Simulation summary

- RuCoZnGe (space group F-43m): PBEsol cell parameter a 5.824 angstrom, crystal density 10.02 g/cm3, average nearest-neighbor distance ⟨dNN⟩ 2.522 angstrom, average distance between Ge and its 8 nearest neighbours 2.522 angstrom
- Sb2Se2SnTe2, isolated sheet, bilayer, 180° twist, Te on top of Se: PBE+D3(BJ) cell parameter a 4.170 angstrom, average nearest-neighbor distance ⟨dNN⟩ 2.924 angstrom, out-of-plane distance between the outermost atoms 24.14 angstrom, centre-to-centre interlayer spacing 13.53 angstrom
- Al2TeSe, sheet, two layers, turned 180°, Se over Te: PBE+D3(BJ) cell parameter a 3.898 angstrom, average nearest-neighbor distance ⟨dNN⟩ 2.549 angstrom, out-of-plane distance between the outermost atoms 14.01 angstrom, centre-to-centre interlayer spacing 8.988 angstrom
- BP, isolated sheet: r2SCAN+rVV10 cell parameter a 3.199 angstrom, average nearest-neighbor distance ⟨dNN⟩ 1.847 angstrom, out-of-plane distance between the outermost atoms 0.000 angstrom
- GeSb2Te4, sheet, two layers, parallel, Te over a deeper Te: rev-vdW-DF2 cell parameter a 4.256 angstrom, average nearest-neighbor distance ⟨dNN⟩ 2.985 angstrom, out-of-plane distance between the outermost atoms 24.96 angstrom, centre-to-centre interlayer spacing 13.89 angstrom
- S2Sn, isolated sheet, bilayer, 0° twist, S atop S: PBE+D3(BJ) cell parameter a 3.654 angstrom, average nearest-neighbor distance ⟨dNN⟩ 2.579 angstrom, out-of-plane distance between the outermost atoms 9.564 angstrom, centre-to-centre interlayer spacing 6.595 angstrom
- Co4NiCu3 (space group P2): PBE cell parameter a 4.354 angstrom, cell parameter along the b axis 5.037 angstrom, c lattice constant 4.368 angstrom, crystal density 8.911 g/cm3, average nearest-neighbor distance ⟨dNN⟩ 2.464 angstrom, β angle of the conventional unit cell 109.4 deg
- TaS2, sheet, two layers, parallel, S over a hollow: PBE+D3(BJ) cell parameter a 3.306 angstrom, average nearest-neighbor distance ⟨dNN⟩ 2.470 angstrom, out-of-plane distance between the outermost atoms 9.123 angstrom, centre-to-centre interlayer spacing 5.980 angstrom
- In2SeS, sheet, two layers, turned 180°, Se over In: PBE+D3(BJ) cell parameter a 3.939 angstrom, average nearest-neighbor distance ⟨dNN⟩ 2.593 angstrom, out-of-plane distance between the outermost atoms 13.53 angstrom, centre-to-centre interlayer spacing 8.252 angstrom
- BiSbSeTe2, isolated sheet, 2L, parallel, top-layer Te over bottom-layer Se: PBE+D3(BJ) cell parameter a 4.229 angstrom, average nearest-neighbor distance ⟨dNN⟩ 3.013 angstrom, out-of-plane distance between the outermost atoms 17.06 angstrom, centre-to-centre interlayer spacing 9.904 angstrom
- CoO2, isolated sheet: PBE+D3(BJ) cell parameter a 2.805 angstrom, average nearest-neighbor distance ⟨dNN⟩ 1.872 angstrom, out-of-plane distance between the outermost atoms 1.879 angstrom
- NbS2, sheet, two layers, turned 180°, S over a hollow: PBE+D3(BJ) cell parameter a 3.304 angstrom, average nearest-neighbor distance ⟨dNN⟩ 2.466 angstrom, out-of-plane distance between the outermost atoms 8.950 angstrom, centre-to-centre interlayer spacing 5.810 angstrom
- HfSeTe, isolated sheet, 180°-twisted bilayer, Te-on-Te stacking: PBE+D3(BJ) cell parameter a 3.806 angstrom, average nearest-neighbor distance ⟨dNN⟩ 2.735 angstrom, out-of-plane distance between the outermost atoms 9.843 angstrom, centre-to-centre interlayer spacing 6.472 angstrom
- AuTh (space group Cmcm, no. 63): PBEsol cell parameter a 3.795 angstrom, cell parameter along the b axis 11.70 angstrom, c lattice constant 4.528 angstrom, crystal density 14.18 g/cm3, average nearest-neighbor distance ⟨dNN⟩ 2.975 angstrom, average distance between Th and its 7 nearest neighbours 3.144 angstrom
- AlAs2Ga2Sb (space group Imm2, no. 44): PBE cell parameter a 4.179 angstrom, cell parameter along the b axis 4.185 angstrom, c lattice constant 17.68 angstrom, crystal density 4.705 g/cm3, average nearest-neighbor distance ⟨dNN⟩ 2.535 angstrom, average distance between Ga and its 4 nearest neighbours 2.550 angstrom
- CeCuP2Zn (space group P3m1, no. 156): PBE cell parameter a 4.017 angstrom, c lattice constant 6.683 angstrom, crystal density 5.885 g/cm3, average nearest-neighbor distance ⟨dNN⟩ 2.508 angstrom, average distance between Ce and its 12 nearest neighbours 3.140 angstrom
- ordered In0.5Ga0.5O, isolated sheet, 180°-twisted bilayer, O-on-O stacking: PBE+D3(BJ) cell parameter a 3.251 angstrom, average nearest-neighbor distance ⟨dNN⟩ 2.038 angstrom, out-of-plane distance between the outermost atoms 11.60 angstrom, centre-to-centre interlayer spacing 7.362 angstrom
- InSe, isolated sheet, bilayer, 0° twist, Se atop Se: PBE+D3(BJ) cell parameter a 4.024 angstrom, average nearest-neighbor distance ⟨dNN⟩ 2.661 angstrom, out-of-plane distance between the outermost atoms 14.48 angstrom, centre-to-centre interlayer spacing 9.091 angstrom
- 1T-TiSe2 (space group P-3m1): r2SCAN+D3(BJ) cell parameter a 3.535 angstrom, c lattice constant 6.034 angstrom, crystal density 5.234 g/cm3, average nearest-neighbor distance ⟨dNN⟩ 2.546 angstrom, average distance between Se and its 3 nearest neighbours 2.546 angstrom; vs experimental value: a = 3.548, c = 5.998 Å (CdI2 type), density = 5.26 g/cm³ (hexagonal)
- S2Sr (space group I4/mmm, no. 139): r²SCAN cell parameter a 4.055 angstrom, c lattice constant 9.731 angstrom, crystal density 3.149 g/cm3, average nearest-neighbor distance ⟨dNN⟩ 2.443 angstrom, average nearest-neighbor distance for sulfur atoms 2.134 angstrom
- herzenbergite (SSn): rev-vdW-DF2 cell parameter a 11.35 angstrom, cell parameter along the b axis 4.026 angstrom, c lattice constant 4.316 angstrom, crystal density 5.079 g/cm3, average nearest-neighbor distance ⟨dNN⟩ 2.648 angstrom, average distance between Sn and its 3 nearest neighbours 2.680 angstrom; vs experimental value: a = 11.4, b = 4.091, c = 4.21 Å (diffraction, on the paper's own axes), density = 5.22 g/cm³ (herzenbergite)
- Bi2SeTe2, isolated sheet, 180°-twisted bilayer, Te-on-Te stacking: PBE+D3(BJ) cell parameter a 4.260 angstrom, average nearest-neighbor distance ⟨dNN⟩ 3.047 angstrom, out-of-plane distance between the outermost atoms 18.30 angstrom, centre-to-centre interlayer spacing 11.03 angstrom
- Al4Ba (space group I4/mmm, no. 139): PBEsol cell parameter a 4.527 angstrom, c lattice constant 11.24 angstrom, crystal density 3.534 g/cm3, average nearest-neighbor distance ⟨dNN⟩ 2.840 angstrom, average distance between Ba and its 16 nearest neighbours 3.538 angstrom; vs experimental value: a = 4.539, c = 11.17 Å (tetragonal), density = 3.54 g/cm³ (X-ray density)
- AgAuSn2 (space group Pmma, no. 51): PBEsol cell parameter a 5.539 angstrom, cell parameter along the b axis 4.334 angstrom, c lattice constant 7.501 angstrom, crystal density 10.00 g/cm3, average nearest-neighbor distance ⟨dNN⟩ 2.812 angstrom, average distance between Sn and its 6 nearest neighbours 2.859 angstrom
- CoIrRu2 (space group I4/mmm, no. 139): PBE cell parameter a 3.723 angstrom, c lattice constant 7.608 angstrom, crystal density 14.28 g/cm3, average nearest-neighbor distance ⟨dNN⟩ 2.632 angstrom, average distance between Co and its 12 nearest neighbours 2.652 angstrom
- vacancy-ordered double perovskite Cl6Rb2Sn (space group Fm-3m, no. 225): PBEsol cell parameter a 10.10 angstrom, crystal density 3.243 g/cm3, average nearest-neighbor distance ⟨dNN⟩ 2.696 angstrom, average distance between Rb and its 12 nearest neighbours 3.570 angstrom; vs experimental value: a = 10.12 Å (K2PtCl6 type (J11))
- epsilon-NTa (space group P-62m, no. 189): r²SCAN cell parameter a 5.210 angstrom, c lattice constant 2.913 angstrom, crystal density 14.18 g/cm3, average nearest-neighbor distance ⟨dNN⟩ 2.085 angstrom, average distance between N and its 5 nearest neighbours 2.143 angstrom; vs experimental value: a = 5.191, c = 2.906 Å (ε, hexagonal), density = 13800 kg/m³ (ε, hexagonal)
- InGaS2, sheet: PBE+D3(BJ) cell parameter a 3.729 angstrom, average nearest-neighbor distance ⟨dNN⟩ 2.446 angstrom, out-of-plane distance between the outermost atoms 4.942 angstrom
- HfSTe, isolated sheet: PBE+D3(BJ) cell parameter a 3.759 angstrom, average nearest-neighbor distance ⟨dNN⟩ 2.655 angstrom, out-of-plane distance between the outermost atoms 3.224 angstrom
- rock-salt ClLi (space group Fm-3m, no. 225): PBE cell parameter a 5.150 angstrom, crystal density 2.061 g/cm3, average nearest-neighbor distance ⟨dNN⟩ 2.575 angstrom, average distance between Cl and its 6 nearest neighbours 2.575 angstrom; vs experimental value: a = 5.143 Å (X-ray diffraction), density = 2.068 g/cm³ (rock-salt, 298 K)
- SSeSn, isolated sheet, 180°-twisted bilayer, Se-on-Se stacking: PBE+D3(BJ) cell parameter a 3.744 angstrom, average nearest-neighbor distance ⟨dNN⟩ 2.639 angstrom, out-of-plane distance between the outermost atoms 8.979 angstrom, centre-to-centre interlayer spacing 5.902 angstrom
- WSeTe, sheet, two layers, parallel, Se over a hollow: PBE+D3(BJ) cell parameter a 3.389 angstrom, average nearest-neighbor distance ⟨dNN⟩ 2.603 angstrom, out-of-plane distance between the outermost atoms 10.19 angstrom, centre-to-centre interlayer spacing 6.680 angstrom